| crystal | symmetry | system | functional | average volume per atom [Å3/atom] | measured |
|---|---|---|---|---|---|
| InGa3P4 | Pm | - | GFN1-xTB (tight binding) | 23 | - |
| spinel Mg2VO4 | - | non-spin-polarized | r2SCAN | 10 | - |
| cubic indium(III) nitride | - | uniaxial [110] strain of +1.5% | PET-OMat-S (machine-learned potential) | 16 | unstrained InN (P63mc): volume 15.39 Å³/atom (diffraction) |
| MnFeCo2Ni4 | Pmm2 | uniaxial [001] strain of +0.5% | MEAM (force field) | 11 | - |